When an atomically thin sheet of W₂MoTe₂SSe₃ (isotropic in-plane strain of +1.5%) is calculated with DFT-PBE (remark: doubtful), the ionization potential (IP) is 5.01 eV. When TiWGe (#189) is calculated with DFT-PBE, the computed band gap Eg is 0.00 eV. When NiCuSn₂ (#164) is calculated with SevenNet-0 (machine-learned potential), the ΔEf is -0.14 eV per atom. When GaIn₅N₆ (#156) (uniaxial [0001] strain of -2.4%) is calculated with DFT-PBEsol, the mean ε_trans is 0.710 %. When rocksalt silver chloride ((110) in-plane biaxial strain of +3%) is calculated with MACE-MPA-0 (machine-learned potential), the atomic volume is 22.6 Å3/atom. Experiment gives unstrained AgCl (Fm-3m) a volume of 21.33 Å³/atom (diffraction). We ran DFT-PBE on Sc₂GaN₃ (#156) (ordered P3m1 structure with 17% unlike-atom pairs) and found that its atomic volume is 13.6 Å3/atom. We ran DFT-PBEsol on indium phosphide (InP) ((001) in-plane biaxial strain of +1.2%) and found that its harmonic average of the effective mass of holes over crystal directions is 0.093 m₀, its total energy per atom referenced to zero strain is 1.972 meV per atom and its average in-plane stress (σxx + σyy)/2 (tensile > 0) is 1.027 GPa. When unstrained InP (F-43m) is measured, the hole mass is 0.4 m_e (298 K). We ran DFT-PBEsol on NaBrF (I4/mmm) (remark: doubtful) and found that its static relative permittivity is 9.7. When CoAuAg₂ (#25) (ferromagnetic order) is calculated with DFT-r2SCAN, the density of states within about 0.4 eV of the Fermi energy is 0.440 states/eV per atom, the spin polarization around the Fermi energy is -39.18 % and the maximum atom-resolved spin moment is 2.088 Bohr magnetons. When vanadyl phosphate (VPO₅) (#129) is calculated with PET-OMat-S+D3(BJ) (machine-learned potential), the atomic volume is 11.8 Å3/atom. As measured, VPO5 (Pnma) has a volume of 11.87 Å³/atom (diffraction). We ran DFT-PBEsol on Hg₄Zn₄S₃Te₅ (#156) (uniaxial strain ∥ [11̄00]: +3.6%, transverse dimensions constant) and found that its mean nearest-neighbor separation is 2.573 Å, its shortest Hg–X distance (X in the first shell) is 2.535 Å and its maximum first-shell Hg–neighbour separation r_max is 2.826 Å. We ran r2SCAN+D3(BJ) on Au₂ScGaSe₄ (#164) and found that its ΔEf is -0.75 eV per atom. When MoSeTe (#156) is calculated with optB88-vdW (remark: doubtful), the density of states within about 0.2 eV of the Fermi energy is 0.351 states/eV per atom. We ran DFT-PBE on BaTi3O6 (P4/mmm) (at 3 GPa) and found that its density of states within about 0.2 eV of the Fermi energy is 0.367 states/eV per atom, its spin polarization around the Fermi energy is 54.27 % and its maximum atom-resolved spin moment is 1.026 Bohr magnetons. We ran DFT-PBEsol on ordered Mg₀.₈Cd₀.₂O (#71) (at p = 4 GPa) and found that its cell parameter a is 3.015 Å, its unit-cell edge length b is 4.324 Å, its lattice constant c is 15.27 Å, its D_calc is 4.834 g/cm3, its mean nearest-neighbor separation is 2.086 Å and its shortest Mg–X distance (X in the first shell) is 2.043 Å. We ran PET-MAD-S 1.6 (machine-learned potential) on Nb2Se8I (I422) (remark: without LO-TO splitting) and found that its highest optical phonon frequency at Γ is 294 1/cm.